Computed values

cubic C6CdCs2FeN6 (Fm-3m) / LAK / volume: 19.7 Å³ per atom
hexagonal AsGaLa2Ni2 (P-6m2) / DFT-PBEsol / volume: 20.4 Å³ per atom
orthorhombic AgAl5Ti2 (Amm2) / EAM (force field) / volume: 17.4 Å³ per atom
cubic MoO6Ra2Y (Fm-3m) / PET-MAD-S 1.6 (machine-learned potential) / volume: 15.4 Å³ per atom
SrLiZn (P4/nmm) / DFT-HSE06 (remark: doubtful: it relaxed to a cell whose proportions differ from the given one's by over 8%) / volume: 28.2 Å³ per atom
cubic Co2GaHf (Fm-3m) / DFT-r2SCAN / volume: 13.4 Å³ per atom
Ni3In2Sb (P6/mmm) / DFT-PBEsol / volume: 16.8 Å³ per atom
monoclinic gallium niobate (GaNbO4) (C2/m), +1.5% (001) biaxial strain / DFT-PBEsol / volume: 12.7 Å³ per atom [lab value: unstrained GaNbO4 (C2): volume 12.59 Å³/atom (diffraction)]